V2CO2, Sc substituting for V in a sheet, 1 in 8 / DFT-r2SCAN / mean density of states in a window of roughly ±0.4 eV centred on E_F 0.445 states/eV per atom / near-E_F spin polarization 46.40 % / total magnetic moment per cell 3.39 Bohr magnetons / maximum local spin moment 0.851 Bohr magnetons
TaTiSi4 (space group F222), (110) surface, 4.1 Å film / DFT-PBE / electron work function 4.2 eV
SnSi3Ge4 (space group P3m1), Bi substituting for Ge (site 2 of 4), 1 in 16 / SevenNet-l3i5 (machine-learned potential) / energy of substitution 0.9 eV
InSbSTe2 (space group R3m), atomically thin sheet, 1 layer / r2SCAN+D3(BJ) (remark: doubtful) / ionization energy 5.6 eV
C, substitutional silicon impurity (Si_C) in a sheet, 1 in 32 / DFT-r2SCAN / cell parameter a 2.476 Å / thickness d from the bottommost to the topmost atom 1.239 Å / mean dopant–neighbour distance over the 3 closest atoms 1.750 Å / per-atom area change ΔA/A_0 1.626 %
AgW3 (space group Pm-3m), (111) surface, 9.2 Å film / DFT-PBEsol / electron work function 5.2 eV
AlSb (space group F-43m), (110) surface, 4.4 Å film / PBEsol+D3(BJ) (remark: doubtful: it includes the strain energy of another functional's geometry) / γ_surf 0.7 J/m²
Sn3PbO4 (space group Amm2), atomically thin sheet, 1 layer / PBE+D3(BJ) (remark: doubtful) / electron affinity 2.0 eV
MoWSi4 (space group P2), substitutional niobium on the tungsten site (Nb_W) (site 2 of 3), 1 in 6 / DFT-PBEsol / cell parameter a 4.599 Å / b lattice parameter 6.566 Å / cell parameter along the c axis 7.980 Å / mean dopant–neighbour distance over the 10 closest atoms 2.630 Å / ΔV_atom/V_atom 0.559 %
AlBAs2 (space group P-4m2), neutral boron monovacancy (V_B), 32-atom cell / DFT-PBE (remark: doubtful: the moment doesn't fit the electron count, so bands are partly filled on this k-mesh) / total magnetic moment per cell 0.774 Bohr magnetons / maximum local spin moment 0.043 Bohr magnetons
Cd2AsPO6, atomically thin sheet / rSCAN (remark: doubtful) / ionization energy 7.8 eV
AlGaNAs (space group P3m1) / DFT-PBEsol / mean density of states in a window of roughly ±0.4 eV centred on E_F 0.150 states/eV per atom
AlB2-type HfB2 / DFT-PBE / cell parameter a 3.147 Å / cell parameter along the c axis 3.494 Å / ρ 11.09 g/cm^3 / average nearest-neighbour interatomic distance 2.051 Å / average bond length from Hf to its 12 closest atoms 2.521 Å; vs observed: a = 3.142, c = 3.477 Å (powder, 300 K, X-ray diffraction), density = 11.21 g/cm³
ScSbSTe2 (space group Cm), sheet, 2 layers / HSEsol (remark: doubtful: the step to a band edge, which was taken from another method's bands, may not hold here) / electron affinity 4.5 eV
Ga3AlSb4 (space group P-43m) / DFT-r2SCAN / G_VRH 34.37 GPa / VRH Young's modulus 85.29 GPa / excess enthalpy over a mechanical mixture of F-43m GaSb and F-43m AlSb 2.925 meV/atom / Hill-averaged Poisson ratio 0.241 / empirical Vickers hardness estimate 5.189 GPa / longitudinal wave speed c_L in a polycrystal 4.404 km s⁻¹
AlIn2P3 (space group I-4m2), (100) surface, 4.1 Å film / HSE06@PBE / electron affinity 3.5 eV
Al4Ni3 (space group C2/m), (001) surface, 9.1 Å film / DFT-PBEsol / mean density of states in a window of roughly ±0.2 eV centred on E_F 0.550 states/eV per atom
Au (space group Fm-3m) / PBE+D3(BJ) / mean density of states in a window of roughly ±0.2 eV centred on E_F 0.280 states/eV per atom / average v_F 13.57 10⁵ m/s
Fe3NiB2 (space group Fmm2), (110) surface, 3.6 Å film / DFT-PBEsol / γ_surf 2.8 J/m²
TiBeCTe (space group R3m), (11-20) surface, 6.7 Å film / DFT-PBEsol (remark: doubtful: the cells may differ in a second way, such as a distortion that only some of them made, so their differences needn't come from the stated change) / average nearest-neighbour interatomic distance 2.021 Å / geometric slab thickness excluding atomic radii 7.914 Å / smallest interatomic separation 1.782 Å
In2Te5 (space group Cmc2_1), substitutional tin on the indium site (Sn_In) (site 1 of 2), 12.5% Sn / PBE+D3(BJ) / cell parameter a 4.304 Å / b lattice parameter 16.20 Å / cell parameter along the c axis 13.25 Å / mean dopant–neighbour distance over the 4 closest atoms 2.980 Å / ΔV_atom/V_atom -0.519 %
In2Ga2As3Sb (space group Amm2) / DFT (LDA) / calculated energy gap 0.0 eV
Pt2GeSi (space group P2_1/m) / DFT-PBEsol / V/N 15 Å3/atom
AlGaN2 (space group P4/mmm), (110) surface, 16.6 Å film / DFT-PBEsol / ionization energy 4.4 eV
Zr4CN3 (space group Pm-3m) / MACE-MPA-0 (machine-learned potential) / G_VRH 156.9 GPa / VRH Young's modulus 388.2 GPa / excess enthalpy over a mechanical mixture of Fm-3m ZrN and Fm-3m ZrC -54.84 meV/atom / Hill-averaged Poisson ratio 0.237 / longitudinal wave speed c_L in a polycrystal 8.049 km s⁻¹ / transverse sound velocity v_t of the polycrystalline aggregate 4.726 km s⁻¹
TiHfSi4 (space group C2/m), (001) surface, 6.4 Å film / DFT (LDA) / electron work function 4.8 eV
Mg3ZnSe4 (space group R-3m) / DFT-PBEsol / average electron effective mass 0.26 m₀
Bi2Se2Te, atomically thin sheet / PBE+D3 / ionization energy 5.9 eV
NiFeB2 (space group Amm2), (010) surface, 5.7 Å film / RPBE / mean density of states in a window of roughly ±0.2 eV centred on E_F 0.611 states/eV per atom / near-E_F spin polarization -17.59 % / maximum local spin moment 2.018 Bohr magnetons
TaNbN (space group P3m1), Bi substituting for Nb, 1 in 9 / PBE+rVV10L / mean density of states in a window of roughly ±0.4 eV centred on E_F 0.483 states/eV per atom
Cd13K (space group Fm-3c) / PET-OMat-S (machine-learned potential) / ΔH_f -0.1 eV per atom
Ti3Se4Te2 (space group P-3m1), neutral selenium monovacancy (V_Se) (site 1 of 2), 36-atom cell / DFT (LDA) (remark: doubtful) / mean density of states in a window of roughly ±0.4 eV centred on E_F 0.550 states/eV per atom